{"compound": "C1 Fe1 O2 Sr1", "space_group": "#123", "system": "+1.5% uniaxial strain along [001], other dimensions held", "method": "PBEsol", "near-Fermi-level density of states (DOS, window half-width ≈ 0.2 eV) [states/eV per atom]": 0.370, "spin polarization near the Fermi level [%]": -6.93, "maximum site-projected spin moment [μ_B]": 2.158}
{"compound": "Nb1 Si8 Ta1 Ti2", "space_group": "#8", "method": "PBE", "near-Fermi-level density of states (DOS, window half-width ≈ 0.4 eV) [states/eV per atom]": 0.403}
{"compound": "Cd1 Mg1 O3 Zn1", "space_group": "#156", "system": "+3% uniaxial strain along [0001]", "method": "GW (G0W0@PBE)", "calculated electronic band gap [eV]": 1.05}
{"compound": "Al1 Cl6 Cs2 Na1", "space_group": "#225", "method": "PBEsol", "conduction-band effective mass [mₑ]": 0.42}
{"compound": "Nb1 Si2 Ti1", "space_group": "#71", "system": "-2.4% uniaxial strain along [010]", "method": "PET-MAD-S 1.6 (machine-learned potential)", "remark": "without LO-TO splitting", "top zone-centre optical mode [cm^-1]": 368}
{"compound": "Ge1 Pb4 Se1 Te4", "space_group": "#160", "system": "-0.8% biaxial strain in the (0001) plane", "method": "PBEsol", "strain component in the direction normal to (0001) [%]": 0.845}
{"compound": "LuTaO4 (lutetium tantalate)", "space_group": "#65", "method": "PBE", "bulk elastic modulus [GPa]": 183}
{"compound": "Nd2 O6 Ti1 Zn1", "space_group": "#123", "system": "at 10 GPa", "method": "PBEsol", "remark": "doubtful", "near-Fermi-level density of states (DOS, window half-width ≈ 0.2 eV) [states/eV per atom]": 1.532}
{"compound": "In3GaSb4", "space_group": "Cm", "method": "r2SCAN", "calculated electronic band gap [eV]": 0.00}
{"compound": "LiScO2 (lithium scandate)", "space_group": "#187", "method": "rigid-ion Morse (force field)", "cell volume per atom [Å³ per atom]": 11.5}
{"compound": "high quartz (silica)", "system": "-1% biaxial strain in the (10-10) plane", "method": "rigid-ion Morse (force field)", "cell volume per atom [Å³ per atom]": 13.7, "measured": "unstrained SiO2 (P6222): volume = 13.23 Å³/atom (diffraction)"}
{"compound": "Mn2Al2PbSi", "space_group": "P4mm", "system": "spins ferromagnetic", "method": "rSCAN", "near-Fermi-level density of states (DOS, window half-width ≈ 0.4 eV) [states/eV per atom]": 0.479, "spin polarization near the Fermi level [%]": -1.57, "maximum site-projected spin moment [μ_B]": 2.301}
{"compound": "CdV2O6 (cadmium metavanadate)", "space_group": "#12", "method": "PBE", "cell volume per atom [Å³ per atom]": 14.8, "measured": "volume = 12.01 Å³/atom (diffraction)"}
{"compound": "Ga1 Ge1", "space_group": "#194", "method": "PBE", "cell volume per atom [Å³ per atom]": 20.3}
{"compound": "BaNi2Si2O7", "space_group": "Cmcm", "method": "PBE+U", "total magnetic moment per atom [μB per atom]": 0.00}
{"compound": "Hf1 O8 Zr3", "space_group": "#25", "system": "+1.6% biaxial strain in the (100) plane", "method": "PBEsol", "cell volume per atom [Å³ per atom]": 11.2}